CdInAsS (R3m, rhombohedral) / PET-MAD-S 1.6 (machine-learned potential) / volume: 27.0 Å3/atom
Hg₂Y₃ (P4/mmm, tetragonal), at 6 GPa / PET-OMAD-S (machine-learned potential) / volume: 23.8 Å3/atom
Pt₇Pd (Fm3̄m, cubic) / WC / volume: 15.0 Å3/atom
C19H14F6N2 (P-1), at 1 GPa / r2SCAN+D3(BJ) / volume: 9.3 Å3/atom [experiment: C19H14F6N2 (P-1) at ambient pressure: volume 10.38 Å³/atom (90 K, diffraction)]